DFT results

| Compound | Space group | System | Functional | Remark | Result | observed |
|---|---|---|---|---|---|---|
| ordered CuIn0.5Al0.5O2 | P-3m1 | - | SevenNet-l3i5 (machine-learned potential) | - | atomic volume 12.1 Å³ per atom | - |
| Ni2AuIn3 | Cmmm | - | r2SCAN | - | density of states within about 0.2 eV of the Fermi energy 0.492 states/eV per atom | - |
| IrAl2 | P4/mmm | - | PBEsol | - | atomic volume 16.9 Å³ per atom | - |
| ordered Mg0.25Cd0.25Zn0.5O | Imm2 | - | PBE+D3 | doubtful: the gap is so narrow that the bands may be inverted | effective mass of electrons 0.18 mₑ | - |
| ordered Cd0.5Hg0.5Te | P3m1 | - | PBEsol | - | atomic volume 34.4 Å³ per atom | - |
| ScHf2TaO8 | I-4 | - | PBEsol | - | atomic volume 10.7 Å³ per atom | - |
| calcite-type GaBO3 | R-3c | - | PBE | - | isotropic shear modulus μ (Hill approximation) 98.52 GPa; Young's modulus E in the Hill approximation 250.8 GPa; elastic stiffness c11 390.6 GPa; elastic stiffness c12 148.4 GPa; elastic stiffness c13 93.57 GPa | - |
| hcp Mg | P63/mmc | - | MEAM (force field) | - | elastic Debye temperature θ_D 383.4 K | Debye temperature 330 K (hcp, 298 K, calorimetric) |
| ordered In0.75Ga0.25Te0.875S0.125 | Amm2 | - | r2SCAN | - | atomic volume 31.3 Å³ per atom | - |
| beta-MoSi2 | P6222 | - | PET-OMat-S (machine-learned potential) | without LO-TO splitting | highest optical phonon frequency at Γ 411 cm⁻¹ | MoSi2 (I4/mmm): highest zone-centre phonon 440 cm⁻¹ (Raman scattering) |
| LuScIn2N4 | Cm | - | PBE | doubtful | direction-averaged hole mass m_h (harmonic mean) 0.355 mₑ | - |
| ordered SrHf0.5Ti0.5O3 | P4/mmm | under 12 GPa pressure | PET-OMat-S (machine-learned potential) | - | atomic volume 12.4 Å³ per atom | - |
| KNaAgI3 | Pmm2 | - | PBE | - | formation energy -1.07 eV per atom | - |
| ordered Cd0.2Mg0.8S | R3m | - | PBEsol | - | direction-averaged hole mass m_h (harmonic mean) 0.609 mₑ | - |
| Ti3PtSi4 | Pm | (001) plane strained biaxially by +1% | PET-OMAD-S (machine-learned potential) | - | strain energy E_s 1.158 meV/atom; ⟨σ_∥⟩ (tension positive) 1.294 GPa | - |
| MnFePt6 | P4/mmm | - | WC | - | net magnetization 1.07 μB/atom | - |
| ordered Na0.5Li0.5S | P6_3/mmc | - | MACE-MPA-0 (machine-learned potential) | - | total energy with respect to the P3m1 configuration with 50% unlike-atom pairs 27.23 meV/atom | - |
| cadmium germanium nitride | R3m | under 12 GPa pressure | PET-OMat-S (machine-learned potential) | - | atomic volume 12.8 Å³ per atom | - |
| Ni3Cu3Sn2 | R-3m | - | PBE | - | density of states within about 0.2 eV of the Fermi energy 0.433 states/eV per atom | - |
| BiSbSe3 | - | sheet | PBEsol | - | mean 2D Young's modulus 64.18 N/m | - |
| K2NiF4-type Sr2VO4 | - | +1.5% biaxial strain parallel to (110), zero out-of-plane strain | r2SCAN | - | net magnetization 0.14 μB/atom | - |
| theta-tantalum(III) nitride | P-6m2 | - | PBEsol | - | atomic volume 10.6 Å³ per atom | volume 10.78 Å³/atom (diffraction) |
| germanium(II) sulfide | - | two-dimensional crystal, ε_biax = -0.5% in plane | r2SCAN | - | E_vac − E_VBM 5.24 eV | - |
| BIT | C2/m | - | PBE | - | direction-averaged hole mass m_h (harmonic mean) 1.671 mₑ | - |
| wurtzite CdSe | P63mc | - | HSE06 | - | computed energy gap 1.66 eV | band gap 1.74 eV (α, 298 K) |
| Ta3Ti3C4 | P3m1 | - | MACE-MPA-0 (machine-learned potential) | - | min. optical phonon freq. at Γ (imag. as negative) -69.50 cm⁻¹ | - |
| vanadium(IV) telluride | - | two-dimensional crystal, ε_biax = +1% in plane | PBEsol | - | spin polarisation near the Fermi level -20.79 %; strain energy E_s 0.777 meV/atom; mean in-plane 2D stress (positive = tensile) 0.648 N/m | - |
| MnPdCo2Ni4 | Pmm2 | - | AM05 | - | density of states within about 0.2 eV of the Fermi energy 1.568 states/eV per atom; spin polarisation near the Fermi level -19.02 %; maximum atom-resolved spin moment 2.509 μB | - |
| Au2I3 | R-3c | under 8 GPa pressure | LDA | - | density of states within about 0.2 eV of the Fermi energy 0.700 states/eV per atom | - |
| RbPb2PBr2 | P-6m2 | (0001) plane strained biaxially by -1% | PET-MAD-S 1.6 (machine-learned potential) | - | atomic volume 31.9 Å³ per atom | - |
| ordered Ge0.5Si0.5O2 | Cmmm | uniaxially strained by +2% along [100], zero transverse strain | GW (G0W0 from PBE) | - | computed energy gap 5.27 eV | - |
| sodium bismuth disulfide | I4_1/amd | - | PBEsol | - | direction-averaged hole mass m_h (harmonic mean) 0.130 mₑ | - |